According to r2SCAN+rVV10, RbGdTe2 (R-3m) has a cell volume per atom of 37.4 A^3/atom.
In experiments on NiNb2O6 (Pbcn), the volume is 11.16 Å³/atom (diffraction). At the r2SCAN+U level, nickel niobate (NiNb$_{2}$O$_{6}$) (P321) shows a cell volume per atom of 11.0 A^3/atom.
At the r²SCAN level, Pt$_{8}$NiCo$_{2}$ (C2/m) shows a cell volume per atom of 14.3 A^3/atom.
According to r²SCAN, Ni$_{2}$ScSb$_{2}$ (P4/nmm) has a cell volume per atom of 18.7 A^3/atom.
According to r²SCAN, Al$_{4}$Ti$_{3}$C$_{6}$ (R-3m) has a cell volume per atom of 10.8 A^3/atom.
According to r²SCAN, CuNi$_{5}$ (Amm2) has a cell volume per atom of 10.7 A^3/atom.
As measured, Ta7BiO19 (P-6c2) has a volume of 12.43 Å³/atom (diffraction). At the r²SCAN level, Ta$_{7}$BiO$_{19}$ (P6$_{3}$22) shows a cell volume per atom of 12.6 A^3/atom.
According to r²SCAN, AuSc$_{4}$CSb (Cmcm) has a cell volume per atom of 20.1 A^3/atom.
According to r2SCAN+rVV10, Rb2NaCdCl5 (Cmc21) has a cell volume per atom of 28.1 A^3/atom.
According to r2SCAN+rVV10, SnPb$_{3}$Sr$_{3}$S$_{8}$ (R-3m) has a cell volume per atom of 27.9 A^3/atom.
At the r²SCAN level, InMgY$_{2}$ (P4/mmm) shows a cell volume per atom of 26.9 A^3/atom.
At the r²SCAN level, Tl3DySc2S6 (C2/m) shows a cell volume per atom of 24.2 A^3/atom.
According to r2SCAN+rVV10, GaCa$_{3}$Na$_{3}$Sb$_{4}$ (P6$_{3}$mc) has a cell volume per atom of 29.6 A^3/atom.
At the r²SCAN level, Ir$_{4}$BaGe$_{6}$ (Fmm2) shows a cell volume per atom of 18.6 A^3/atom.
According to r²SCAN, AgCu$_{3}$ (C2/m) has a cell volume per atom of 12.9 A^3/atom.
According to r2SCAN+U, Co$_{2}$Mn$_{3}$TiP$_{6}$O$_{24}$ (P1) has a cell volume per atom of 11.9 A^3/atom.
At the r²SCAN level, ZrKCs$_{2}$F$_{6}$ (R-3) shows a cell volume per atom of 20.3 A^3/atom.
According to r2SCAN+rVV10, NaTl2PaSe4 (P2/m) has a cell volume per atom of 28.8 A^3/atom.
At the r2SCAN+rVV10 level, ZrK$_{2}$I$_{4}$Cl$_{2}$ (C2/m) shows a cell volume per atom of 36.0 A^3/atom.
According to r²SCAN, GaAgSc (Imm2) has a cell volume per atom of 18.5 A^3/atom.
According to r2SCAN+rVV10, Cs2PaI2Br4 (C2/m) has a cell volume per atom of 40.2 A^3/atom.
At the r²SCAN level, Pt$_{4}$MgLa$_{2}$Si$_{3}$ (P-4m2) shows a cell volume per atom of 18.8 A^3/atom.
According to r²SCAN, Ga$_{3}$Rh$_{4}$Si (I4/mmm) has a cell volume per atom of 13.4 A^3/atom.
According to r²SCAN, Ba2Pd6InGe (C2/m) has a cell volume per atom of 22.9 A^3/atom.